Simulation summary

## (010) olivine GeInLiO4 surface
r2SCAN+rVV10 results
semilocal ionization energy: 7.38 eV
electron affinity at the semilocal level: 4.21 eV

## InP: the InP(110) surface with 2 O and 2 H added, and 3 In removed, structure de3a7e
Our DFT code (PBEsol) results
E − E_initial: -2.34 eV

## GaAs grown in a hydrogen ambient (10^−1 bar, 600 °C, anion share 0.38) with Zn at a doping level of 10^16.4 cm⁻³ and given a post-growth anneal at 400 °C
VASP (PBEsol) results
remark: an upper limit
log10 of the compensating charge density in cm⁻³: 12

## monoclinic BiO2Tl (No. 15)
HSE06 with spin-orbit coupling results
minimum direct gap minus fundamental gap from HSE06 with spin-orbit coupling: 1.01 eV
SOC-induced band gap narrowing (HSE06): 0.06 eV

## LaPt4B4 (P42/n)
a learned potential, on a structure that the potential relaxed and DFT didn't results
volume of the MLFF-optimized structure without DFT optimization: 13.57 Å^3/atom
formation energy from a machine-learning potential on its own relaxed structure without DFT relaxation: -0.455 eV/atom
ΔE_MLIP vs. competing phases (MLIP-relaxed, not DFT-relaxed): 112 meV per atom

## ZnO, doped with 10^15 cm⁻³ Li, grown at 1100 °C with anion share 0.75 and 10^0 bar of hydrogen, annealed at 1025 °C
Our DFT code (r2SCAN) results
remark: hydrogen from H2 or its compound with the anion, whichever gives it the lower chemical potential
Fermi energy at 300 K: 0.294 eV
log₁₀ of the solubility C_sol in cm⁻³: 20.81

## tetragonal IrSc2 (No. 139)
GGA-PBE results
average volume per atom: 20.3 Å^3/atom

## Si: silicon with 2 C added and 4 Si removed, in charge state −2, structure 40d60c
r²SCAN results
E − E_initial: -0.96 eV

## YRhP (P-62m)
GGA-PBE results
theoretical band-gap energy: 0.00 eV

## cubic BaFeO3 (No. 221)
r2SCAN+U results
average volume per atom: 12.4 Å^3/atom
measured: BaFeO3 (R3m): volume 13.08 Å³/atom (293 K, diffraction)

## tetragonal Bi2CoU (No. 129)
r²SCAN results
remark: the magnetic order is undecided
maximum local magnetic moment: 2.52 μ_B
J_s: 0.00 T
absolute value of the spin polarization at E_F: 0.0 %
FM stabilisation energy against the most favourable competing order: -64 meV per magnetic atom

## RbSn2F5 (P21/m)
r2SCAN+rVV10 results
magnetization M: 0.00 Bohr magnetons per atom

## tetragonal KLaRuSi (No. 129)
r2SCAN+rVV10 results
formation energy per atom: -0.56 eV/atom

## AlC2Zr3 MAX phase (No. 194)
GGA-PBEsol results
average volume per atom: 15.6 Å^3/atom

## (105) tetragonal CsP2Pt2 surface (No. 139)
GGA-PBE results
remark: perhaps lowered by a distortion
surface energy σ: 0.28 J/m^2

## ZrCu5 (F-43m)
r2SCAN+rVV10 results
magnetization M: 0.00 Bohr magnetons per atom

## tetragonal CsPb2Cl5 (I4/mcm)
r2SCAN with spin-orbit coupling results
VBM spin splitting (r2SCAN): 0.000 meV
valence-band-edge Rashba constant calculated with r²SCAN: 0.00 eV Å
CB-edge spin splitting Δ_c from r2SCAN: 0.000 meV
α_R (CBM, r2SCAN): 0.00 eV Å
valley splitting at the valence band maximum (r2SCAN): 0.000 meV

## LuPaO4 (I41/amd)
r²SCAN results
theoretical band-gap energy: 2.87 eV

## TlPbErO3 (Pnma)
r²SCAN results
remark: 4f moments left out
magnetization M: 0.00 Bohr magnetons per atom

## tetragonal Pb2Pt2Ti3 (No. 139), no spin
r2SCAN+rVV10 results
average volume per atom: 19.9 Å^3/atom

## ZnTe with 10^20.5 lithium dopant atoms per cubic centimetre, synthesized at 1000 °C with the anion share set to 1
HSE (33% exact exchange) defect and phase energies in mass action results
log₁₀ of the solubility C_sol in cm⁻³: 20.47
supersaturation of the dopant: 0.00419 eV

## ⅓ CH3 + ⅓ H + ⅓ I on Si(111) at −1.5% strain
GGA-PBEsol results
energy change upon grafting: -0.162 eV per site

## rhombohedral Ca2GaPt3 (No. 166)
r²SCAN results
magnetization M: 0.00 Bohr magnetons per atom

## monoclinic BaCl4Ge (No. 15)
vdW-DF-cx results
average volume per atom: 28.0 Å^3/atom